formula, symmetry, system, functional, remark, result, experimental value
PdF₃, "R3̄c, No. 167", -, LAK, -, calculated band gap 0.00 eV, -
LiTlO, "P6₃mc, No. 186", -, r2SCAN meta-GGA, -, hole conductivity effective mass (directional harmonic mean) 1.031 mₑ, -
Ti3Nb2Ru3, Cmmm, -, DFT (PBEsol), -, mean atomic volume 15.0 Å^3/atom, -
Mn₂Fe₅Co₃, "P2/m, No. 10", -, r2SCAN meta-GGA, doubtful: it includes the strain energy of another functional's geometry, formation enthalpy 0.28 eV atom⁻¹, -
W₆Os₇, "R3̄m, No. 166", -, HSE06 hybrid DFT, -, density of states within about 0.4 eV of the Fermi energy 0.639 states/eV per atom, -
C4H5N3Te, P-1, -, HSE06+D3(BJ), -, mean atomic volume 11.5 Å^3/atom, -
Cu₂ZnPbS₄, "Ama2, No. 40", -, PET-MAD-S 1.6 (machine-learned potential), -, formation enthalpy -0.45 eV atom⁻¹, -
ScTa2Ga4, I4/mmm, "+1.5% biaxial strain in the (001) plane, other dimensions held", LDA+SOC, -, density of states within about 0.2 eV of the Fermi energy 0.404 states/eV per atom; E_strain 7.972 meV/atom; average in-plane stress (tensile positive) 4.950 GPa, -
Ni₃AgSb₂Bi, "Cm, No. 8", uniaxial [001] strain of +1.5%, WC, -, calculated band gap 0.00 eV, -
SrPbMo₂O₈, "I4̄, No. 82", "+1.6% uniaxial deformation along [001], cell otherwise fixed", DFT (PBEsol), -, calculated minimum direct band gap 3.297 eV, -
PbZn4Se5, I4/mmm, -, DFT-LDA, -, density of states within about 0.2 eV of the Fermi energy 0.158 states/eV per atom, -
Co₂AgNi₅, "P2, No. 3", -0.75% (001) biaxial strain, DFT (PBEsol), -, mean atomic volume 11.1 Å^3/atom, -
Ga₂Al₂NAs₃, "Cm, No. 8", -, HSE06 hybrid DFT, -, mean atomic volume 19.1 Å^3/atom, -
TiPt₂Al, "P4/mmm, No. 123", in the TiCu₂Al lattice, HSE06 hybrid DFT, -, calculated band gap 0.00 eV, -
Zr₂HfSn₂Se₁₀, "P3m1, No. 156", -, HSE06 hybrid DFT, -, calculated minimum direct band gap 1.677 eV, -
rhombohedral LaAlO₃, -, "+4.5% shear, axes [0001] and [112̄0]", TASK, -, hole conductivity effective mass (directional harmonic mean) 1.430 mₑ; median energy of optical excitations 10.86 eV, -
YAgSSe, "P2₁, No. 4", at 6 GPa, DFT (PBEsol), -, electron effective mass m* 0.50 mₑ, -
ordered GaSb₀.₂₅P₀.₇₅, "P6₃mc, No. 186", -, DFT (PBEsol), -, calculated band gap 0.48 eV, -
Mn₂AlB₂ MAB phase, -, +2.4% (100) biaxial strain, DFT (PBEsol), -, magnetic moment per atom 0.19 Bohr magnetons per atom, -
C8H6N2O2Se4, P-1, on the lattice of C8H6N2O2S4, EV93, -, hole conductivity effective mass (directional harmonic mean) 0.411 mₑ, -
U₃O₈, "Cmmm, No. 65", +1.5% (010) biaxial strain, DFT (PBEsol), -, mean atomic volume 15.3 Å^3/atom, unstrained U3O8 (C222): volume 15.08 Å³/atom (diffraction)
CaLaCuS3, Cmcm, -, MACE-MPA-0 (machine-learned potential), -, compression modulus 49 GPa, -
NiIn₂SnO₆, "R3, No. 146", -, SevenNet-l3i5 (machine-learned potential), -, mean atomic volume 12.4 Å^3/atom, -
ordered CdS₀.₈Se₀.₂, "I4/m, No. 87", uniaxial [001] strain of +1%, r2SCAN meta-GGA, -, onset of the high-absorption region (α ≥ 10/μm) 2.743 eV; 589 nm reflectivity 28.22 %; refractive index n (λ = 589 nm) 3.266; optical extinction coefficient at a wavelength of 589 nm 0.041; refractive index n (λ = 193 nm) 1.558; optical extinction coefficient at a wavelength of 193 nm 1.844, -